Simulation summary

At the HSE level, AgPN2 in I-42d (8 GPa) shows a theoretical smallest valence-to-conduction band gap at the same k-point of 4.378 eV.
According to HSE12, TlHHfF6 in P1 has a theoretical smallest valence-to-conduction band gap at the same k-point of 7.392 eV.
At the r²SCAN level, tin selenide in Cmc21 shows a theoretical smallest valence-to-conduction band gap at the same k-point of 0.952 eV. Experimentally, SnSe (Pnma) has a smallest direct gap of 1.3 eV (bulk).
At the DD-PBE0 level, BaSn2O3 in C2/c (+2.25% shear strain between [001] and [010]) shows a theoretical smallest valence-to-conduction band gap at the same k-point of 2.540 eV.
According to r2SCAN+SOC, In2GaAlAs4 in R3m has a theoretical smallest valence-to-conduction band gap at the same k-point of 0.332 eV.
At the HSE level, Ga5In3Sb8 in P3m1 shows a theoretical smallest valence-to-conduction band gap at the same k-point of 0.183 eV.
At the rVV10 level, ScBrI2 in C2/m (3 GPa) shows a theoretical smallest valence-to-conduction band gap at the same k-point of 1.042 eV.
At the optB88-vdW level, ordered Cs0.5K0.5InO in Cm (strained +1.2% in shear between [001] and [010]) shows a theoretical smallest valence-to-conduction band gap at the same k-point of 1.406 eV.
At the HSE level, AgGeP in R3m (same cell size and shape as AuGeP) shows a theoretical smallest valence-to-conduction band gap at the same k-point of 1.902 eV.
According to HSE06+D3(BJ), Al2AsPSe8 in P1 (on the lattice of Sc2AsPSe8) has a theoretical smallest valence-to-conduction band gap at the same k-point of 1.747 eV.
At the GGA-PBEsol level, Sr2SiF8 in C2/m (ε_[001] = +1%, uniaxial) shows a theoretical smallest valence-to-conduction band gap at the same k-point of 6.741 eV.
According to HSE, orthorhombic germanium monosulfide in Pnma has a theoretical smallest valence-to-conduction band gap at the same k-point of 1.776 eV. When it is measured, the smallest direct gap is 1.7 eV (single crystal, 20 K, photoreflectance).
According to HSE, fluorite calcium fluoride (initial space group: Immm) has a theoretical smallest valence-to-conduction band gap at the same k-point of 9.609 eV. Experimentally, CaF2 (Fm-3m) has a smallest direct gap of 12.1 eV (far-UV reflectance).
At the HSE level, Al3BAs4 in Amm2 (on the lattice of Al3BP4) shows a theoretical smallest valence-to-conduction band gap at the same k-point of 1.376 eV.
According to SOGGA11-X, Co2SbAsTe2 in P21 has a theoretical smallest valence-to-conduction band gap at the same k-point of 2.664 eV.
According to HSE, chalcopyrite AgGaS2 in I-42d (-1.2% uniaxial strain along [110]) has a theoretical smallest valence-to-conduction band gap at the same k-point of 2.229 eV, a total energy per atom referenced to zero strain of 0.657 meV per atom and an applied uniaxial stress (σ > 0 for tension) of -0.802 GPa. Experiment gives unstrained AgGaS2 (I-42d) a band gap of 2.7 eV (300 K, thermal gap).